Crystal & Space group & System & measured & Theory & Remark & Result \\
\hline
calcite-type vanadium(III) borate & R$\bar{3}$c & (0001) biaxial strain, ε$_{∥}$ = +1%, ε$_{⊥}$ = 0 & unstrained VBO3 (R-3c): saturation moment per atom = 0.362 μB (single crystal, static magnetisation) & GGA-PBE & - & net magnetic moment μ 0.40 Bohr magnetons per atom \\
ordered ZnSe$_{0.5}$Te$_{0.5}$ & P3m1 & at 2 GPa & - & MACE-MPA-0 (machine-learned potential) & - & average volume per atom 25.7 A^3/atom \\
Ru$_{2}$Co & P$\bar{3}$m1 & - & - & GGA-PBEsol & - & net magnetic moment μ 0.31 Bohr magnetons per atom \\
wurtzite germanium carbide & P6$_{3}$mc & wurtzite starting geometry & - & MACE-MPA-0 (machine-learned potential) & - & average volume per atom 12.4 A^3/atom \\
Zr$_{2}$HfGeO$_{8}$ & Pm & - & - & GGA-PBEsol & - & mean Zr-site bond distance (CN = 5) 2.027 Å \\
SnKCsCl$_{6}$ & P4$_{2}$/mmc & - & - & GGA-PBEsol & - & electron effective mass 0.49 m₀ \\
Pb$_{2}$ScKO$_{6}$ & Amm2 & at the lattice parameters of KScTi$_{2}$O$_{6}$ & - & r²SCAN & doubtful & m$_{h}$* (harmonic average over directions) 1.398 m₀ \\
AlGa$_{2}$P$_{3}$ & I$\bar{4}$m2 & +1% [100] uniaxial strain & - & GW (G₀W₀@PBEsol) & - & theoretical VBM–CBM gap 2.09 eV \\